DFT results

Crystal; Space group; Case; Functional; Result; lab value
LaRhIn2; Cmcm; -; DFT-r2SCAN; formation energy per atom -0.77 eV per atom; -
WOsKO₆; No. 46; -; r2SCAN+rVV10; "maximum altermagnetic spin splitting 0.12 eV; average altermagnetic spin splitting 0.016 eV; stabilization energy of the best altermagnetic state over the best non-altermagnetic state 4.3 meV per magnetic atom"; -
LiNaKP; No. 11; -; LAK; mass per unit volume 1.73 g cm⁻³; -
AuCaGe; No. 187; -; DFT-r2SCAN; cell volume per atom 21.2 Å³ per atom; AuCaGe (Pnma): volume 20.76 Å³/atom (diffraction)
Fe2P-type HfO₂; -; compare: structure; RPBE; "RPBE equilibrium volume 10.23 Å³ per atom; formation energy computed using the RPBE functional -3.061 eV per atom"; "HfO2 (P21/c): volume 11.53 Å³/atom (diffraction); HfO2 (phase not stated): formation enthalpy -1113 kJ/mol (298 K)"
AlSO₄F; No. 33; -; an optimally tuned hybrid (PBE-based); "calculated difference between the minimum direct gap and the fundamental gap with the optimally tuned hybrid functional 0.03 eV; tuned short-range exact-exchange mixing parameter 44.9 %; spread of the WF selected for tuning 3.44 Å²"; -
Mn₄RbAsS₃; No. 107; -; r2SCAN+rVV10; cell volume per atom 21.5 Å³ per atom; -
Mn₂CaBaO₆; No. 159; -; r2SCAN+U; "maximum local magnetic moment 2.57 Bohr magnetons; magnetization 0.00 T; energy by which FM order is favored over the best competing order -17 meV per magnetic atom"; -